Computed values

At the r2SCAN+U level, barium nickel oxide (BaNiO2) (space group Pmmm, No. 47) shows a calculated direct band gap of 0.91 eV.
At the r2SCANh level, rubidium potassium niobium oxide (RbKNb2O6) (space group Cm, No. 8) shows a calculated direct band gap of 3.98 eV, a density ρ of 5.10 g/cm³ and a ΔE vs. competing phases of 18 meV/atom.
At the HSE06 level, CmTaO4 (space group C2/c) shows a calculated direct band gap of 5.53 eV.
According to HSE06, rubidium platinum hydride (Rb2PtH4) (space group P42/mnm, No. 136) has a calculated direct band gap of 4.45 eV.
At the r2SCAN+U level, VHPO4 (space group Cmc21, No. 36) shows a calculated direct band gap of 3.00 eV.
According to HSEsol, intermetallic NaCaBi (space group F-43m, No. 216) has a calculated direct band gap of 1.60 eV and a density ρ of 4.40 g/cm³.
Experimentally, BiTeI (P-3m1) has a band gap of 0.38 eV. At the HSE06 level, BiTeI (space group P3m1) shows a calculated direct band gap of 1.63 eV.
At the HSE06 level, cesium indium iodide (CsInI2) (space group P4/nmm, No. 129) shows a calculated direct band gap of 2.14 eV, a density ρ of 3.54 g/cm³ and a ΔE vs. competing phases of 104 meV/atom.
According to r2SCAN, lithium manganese chloride (LiMnCl3) (space group P-1, No. 2) has a calculated direct band gap of 3.40 eV.
According to HSE06, (H3O)Br·H2O (space group P1, No. 1) has a calculated direct band gap of 5.27 eV.
Measurements on AgBr (bromargyrite, Fm-3m) find a density of 6.4772 g/cm³ (X-ray). Measurements on AgBr (phase not stated) find a smallest direct gap of 4.44 eV (4.2 K, exciton peak plus binding energy, optical absorption). According to HSE06, silver bromide (AgBr) (space group P42/mmc, No. 131) has a calculated direct band gap of 2.06 eV, a density ρ of 5.00 g/cm³ and a ΔE vs. competing phases of 106 meV/atom.
According to HSE06, TlNO3 (space group Pnma, No. 62) has a calculated direct band gap of 4.59 eV.
According to PBE, barium manganese arsenide (BaMn2As2) (space group I4/mmm, No. 139) has a calculated direct band gap of 0.26 eV.
According to HSE06, lithium rhodium fluoride (LiRhF4) (space group P21/c, No. 14) has a calculated direct band gap of 3.19 eV.
At the r2SCAN level, strontium beryllium nitride (Sr2BeN2) (space group I4/mmm, No. 139) shows a calculated direct band gap of 1.31 eV.
At the HSE06 level, cesium strontium antimonide (CsSrSb) (space group P4/nmm, No. 129) shows a calculated direct band gap of 2.06 eV.
At the vdW-DF-cx level, NbSe2Cl2 (space group C2/m, No. 12) shows a calculated direct band gap of 0.49 eV.
At the PBE level, Zn2N2H14B2 (space group P1, No. 1) shows a calculated direct band gap of 4.32 eV.
In the lab, Cs2NaInF6 (Fm-3m) shows a density of 4.87 g/cm³ (K2NaCrF6 type, X-ray density). At the PBE0 level, Cs2NaInF6 (space group Fm-3m) shows a calculated direct band gap of 8.56 eV, a density ρ of 4.77 g/cm³ and a ΔE vs. competing phases of -33 meV/atom.
At the HSE06 level, Ge2H6BrCl (space group Cm, No. 8) shows a calculated direct band gap of 5.68 eV.
At the r2SCANh level, Mg2PdH4 (space group I-42m) shows a calculated direct band gap of 3.28 eV, a density ρ of 3.40 g/cm³ and a ΔE vs. competing phases of 30 meV/atom.
According to r2SCAN+rVV10, potassium thallium selenide (K2Tl8Se5) (space group C2, No. 5) has a calculated direct band gap of 0.27 eV.
In experiments on RbScSe2O6 (P63mc), the optical gap is 4.9 eV (298 K, UV-vis diffuse reflectance). At the HSE06 level, RbScSe2O6 (space group P63mc, No. 186) shows a calculated direct band gap of 5.95 eV.
At the HSE06 level, TiNS4 (space group P-1, No. 2) shows a calculated direct band gap of 1.38 eV.